DFT results

| crystal | space group | method | wavenumber of the strongest IR band [cm^-1] | maximum IR mode intensity [km/mol per formula unit] | volume-normalised total infrared band strength [km/mol per Å³] | IR intensity ratio I_max/ΣI [%] | maximum phonon frequency ω_max at the Gamma point (no NAC) [cm^-1] | measured |
|---|---|---|---|---|---|---|---|---|
| Ruddlesden-Popper Sr2TiO4 | I4/mmm | DFT (r2SCAN) | 135 | 4283 | 104.62 | 43 | 565 | highest zone-centre phonon = 578 cm⁻¹ (powder, Raman) |
| Cu2ZnInGaSe5 | C2221 | DFT (r2SCAN) | 214 | 278 | 6.63 | 18 | 242 | - |
| Cu2ZnIn2S5 | C222_1, no. 20 | DFT (r2SCAN) | 238 | 470 | 11.88 | 19 | 336 | - |